| crystal | symmetry | theory | remark | result | observed |
|---|---|---|---|---|---|
| lanarkite-type dilead molybdate | - | r2SCAN meta-GGA | - | density-of-states mass of the electrons 1.25 mₑ; electron mass in the lightest direction 0.69 mₑ; electron mass in the heaviest direction 1.78 mₑ; electrons' distance to the next band at their edge 0.33 eV; density-of-states mass of the holes 4.30 mₑ; hole mass in the lightest direction 1.37 mₑ | - |
| LaOI | P4/nmm | r2SCAN+D4 | without LO-TO splitting | top optical phonon 463 cm-1 | - |
| MgAl2Se4 spinel | - | HSE06 hybrid DFT | - | energy of formation -1.1 eV/atom | - |
| Ca2Pd | I4/mmm | r2SCAN meta-GGA | - | phonon-limited resistivity at 300 K along the best direction in r2SCAN 7.51 μΩ cm; ratio of the highest to the lowest resistivity by direction in r2SCAN 1.36; phonon-limited resistivity at 77 K by Ziman's formula in r2SCAN 1.84 μΩ cm; rise of the phonon-limited resistivity with temperature at 300 K in r2SCAN 0.347 % per K; Drude lifetime of the electrons at 300 K in r2SCAN 30.6 fs; plasma energy in r2SCAN 4.19 eV | - |
| SrZn5 | P6/mmm | r2SCAN meta-GGA | - | energy of formation -0.2 eV/atom | - |
| YMg2 | I4/mmm | GGA-PBEsol | - | volume 25 Å³/atom | YMg2 (P63/mmc): volume 25.47 Å³/atom (diffraction) |
| NbWO2Cl4 | C2/m | r2SCAN+rVV10 | - | ratio of the highest to the middle plasma frequency 14.3 | - |
| NiGa | P6/mmm | r2SCAN meta-GGA | - | phonon-limited resistivity at 300 K along the best direction 2.87 μΩ cm; ratio of the highest to the lowest resistivity by direction 8.86; phonon-limited resistivity at 77 K by Ziman's formula in r2SCAN 0.99 μΩ cm; rise of the phonon-limited resistivity with temperature at 300 K in r2SCAN 0.37 % per K; Drude lifetime of the electrons at 300 K in r2SCAN 22.1 fs; plasma energy in r2SCAN 5.61 eV | - |